First-principles data

Compound & Space group & Case & Method & Remark & Result & experimental value \\
\hline
orthorhombic IrPtGeSi & Pmn2$_{1}$ & - & PET-OMat-S (machine-learned potential) & - & average volume per atom 15.6 Å³ per atom & - \\
GaPO4 & I-4 & +3.6% uniaxial strain along [110], other dimensions held & rSCAN & doubtful & hole eff. mass (directional harmonic avg.) 5.303 mₑ & - \\
In3Al2As5 & Cm & -0.75% biaxial strain in the (001) plane & r²SCAN & - & unit-cell edge length a 13.78 Å; unit cell dimension b 4.158 Å; lattice parameter c 10.29 Å; mass per unit volume 4.972 g cm⁻³; mean nearest-neighbour distance 2.521 Å; shortest In–X distance (X in the first shell) 2.610 Å & - \\
fluorite-type SrCl2 & Fm-3m & - & GGA-PBE & - & frequency of the lowest Γ-point optical mode (negative values denote imaginary frequencies) 125.8 cm⁻¹; orientationally averaged electronic relative permittivity ε$_{r}$,∞ 2.881; directionally averaged long-wavelength refractive index 1.697; optical anisotropy Δn (n$_{e}$ − n$_{o}$) 0.000 & electronic permittivity 2.86 (single crystal, 300 K, from classical oscillator fit to measured reflectivity, far-infrared reflectivity), refractive index 1.6 \\
ZrSSe & - & 2D sheet, +0.8% biaxial strain in its plane & WC+SOC & - & conduction-band effective mass 0.43 mₑ & - \\
W3MoO12 & Pmm2 & -1.6% biaxial strain in the (001) plane & WC & - & strain energy per atom 9.761 meV/atom; mean in-plane stress (negative in compression) -7.021 GPa & - \\
cubic SrTiO$_{3}$ & Pm$\bar{3}$m & +4.5% biaxial strain in the (001) plane & GGA-PBE & - & average volume per atom 13.0 Å³ per atom & unstrained SrTiO3 (Pm-3m): volume 11.85 Å³/atom (diffraction) \\
cubic Cu$_{3}$Zn & Pm$\bar{3}$m & - & r²SCAN+rVV10 & - & average volume per atom 11.8 Å³ per atom & - \\
rhombohedral InAlO$_{3}$ & R32 & -1% biaxial strain in the (10-10) plane & GGA-PBEsol & - & calculated band gap 2.56 eV & - \\
TaSn2ReS8 & P2/m & - & r²SCAN+D3(BJ) & - & E$_{f}$ -0.63 eV atom⁻¹ & - \\
cubic Hf$_{3}$InN$_{4}$ & Pm$\bar{3}$m & - & r²SCAN & - & incompressibility 238 GPa & - \\
orthorhombic Re$_{3}$Fe$_{3}$Pt$_{2}$ & Amm2 & -1.5% uniaxial strain along [001] & PET-OMat-S (machine-learned potential) & - & average volume per atom 13.6 Å³ per atom & - \\